Computed values

trigonal GeSi<sub>5</sub> (space group P3m1) by DFT-LDA -> computed band gap 0.5 eV
monoclinic La<sub>2</sub>GeSiO<sub>7</sub> (space group Cm) by DFT (PBEsol) -> computed band gap 4.3 eV
trigonal Sc<sub>2</sub>Ge<sub>2</sub>Te<sub>5</sub> (space group P-3m1) by B3LYP -> computed band gap 1.6 eV
trigonal HfTaN<sub>2</sub> (hafnium tantalum nitride) (space group P-3m1) by r2SCAN meta-GGA -> computed band gap 0.0 eV
cubic caesium lead bromide by GLLB-SC -> computed band gap 3.2 eV
tetragonal tin difluoride (space group P4<sub>1</sub>2<sub>1</sub>2), +1.6% axial strain along [100] at fixed cross-section by DFT (PBE) -> computed band gap 3.3 eV
Sn2ZrTiO6 (space group Amm2) by SCAN -> computed band gap 1.8 eV
Ba2HfZrO6 (space group P4/mmm) by DFT-LDA -> computed band gap 3.2 eV
rhombohedral Tl<sub>3</sub>SbS<sub>3</sub> (space group R3m), +2.25% axial strain along [11-20] at fixed cross-section by r2SCAN meta-GGA -> computed band gap 1.8 eV; vs expt.: unstrained Tl3SbS3 (R3m): band gap = 1.78 eV (optical spectroscopy)
ordered In<sub>0.5</sub>Ga<sub>0.5</sub>S, 2D sheet by PBE0@PBE -> computed band gap 3.6 eV
Ga2AlN2Sb (space group P3m1) by DFT-LDA -> computed band gap 0.0 eV
monoclinic Sn<sub>4</sub>PbGe<sub>3</sub> (tin lead germanide) (space group Pm), [010]–[001] shear strain: +1.5% by DFT (PBE) -> computed band gap 0.0 eV
YO (space group F-43m), -1% biaxial strain in the (110) plane by optB88-vdW -> computed band gap 0.0 eV
trigonal ordered CuIn<sub>0.5</sub>Ga<sub>0.5</sub>O<sub>2</sub> (space group P-3m1) by PBE0 -> computed band gap 2.0 eV
monoclinic ordered ZrSi<sub>0.75</sub>Ge<sub>0.25</sub> (space group P2/m), same cell size and shape as Ti<sub>4</sub>Si<sub>3</sub>Ge by rev-vdW-DF2 -> computed band gap 0.0 eV
tetragonal ordered Mo<sub>0.5</sub>W<sub>0.5</sub>O<sub>3</sub> (space group P4mm) by HSE06@PBE -> computed band gap 1.8 eV
Mg3Zn3S5Se (space group P3m1) by GLLB-SC -> computed band gap 3.3 eV
orthorhombic ZrTiNbN<sub>3</sub> (zirconium titanium niobium nitride) (space group Imm2), -1.5% [100] uniaxial strain by DFT (PBE) -> computed band gap 0.0 eV
tetragonal ZnSn<sub>3</sub>O<sub>4</sub> (zinc tin oxide) (space group P4mm), external pressure of 6 GPa by PBE+D3(BJ)+U -> computed band gap 0.0 eV
rhombohedral Ge<sub>3</sub>Si<sub>11</sub> (space group R3m), +1% axial strain along [0001] at fixed cross-section by DFT-LDA -> computed band gap 0.2 eV
triclinic Al<sub>5</sub>GaAs<sub>4</sub>Sb<sub>2</sub> (space group P1), biaxial ε<sub>∥</sub> = +1%, (100) plane by PBE0@PBE -> computed band gap 2.1 eV
tetragonal diindium pentatelluride (space group I4/m), +1.5% [001] uniaxial strain by PBEsol0 -> computed band gap 1.8 eV
trigonal In<sub>3</sub>GaAl<sub>2</sub>N<sub>6</sub> (indium gallium aluminum nitride) (space group P3m1) by HSE06@PBE -> computed band gap 1.2 eV
4H-SnSe2 (space group P63mc) by DFT-LDA (remark: doubtful: the gap is so narrow that the bands may be crossed or inverted) -> computed band gap 0.0 eV; vs expt.: SnSe2 (phase not stated): band gap = 1.0 eV (single crystal, indirect)
W2S3Se (space group P3m1), at 3 GPa by GW (G0W0 from PBE) -> computed band gap 1.0 eV
monoclinic ordered NiGe<sub>0.25</sub>Si<sub>0.75</sub> (space group Pm) by optB88-vdW -> computed band gap 0.0 eV
tetragonal YSiGeNbS<sub>8</sub> (space group I-4m2) by HSE06 hybrid DFT -> computed band gap 1.5 eV
tetragonal hafnium(IV) oxide (space group P4<sub>2</sub>/nmc) by GW (G0W0 from LDA) -> computed band gap 6.5 eV; vs expt.: HfO2 (phase not stated): band gap = 5.55 eV
rhombohedral ScGa<sub>2</sub>AlO<sub>6</sub> (scandium gallium aluminum oxide) (space group R3), biaxially strained by +3% in the (0001) plane, cell otherwise fixed by DFT-LDA -> computed band gap 3.0 eV
rhombohedral ordered ZnS<sub>0.5</sub>Te<sub>0.5</sub> (space group R3m) by DFT (PBEsol) -> computed band gap 0.3 eV; vs expt.: ZnS0.5Te0.5 (alloy): band gap = 2.36 eV
rhombohedral yttrium monoaluminate (space group R32) by HSE06@PBE -> computed band gap 5.9 eV
ordered GeS<sub>0.5</sub>Se<sub>0.5</sub>, 2D sheet by DFT-LDA -> computed band gap 1.0 eV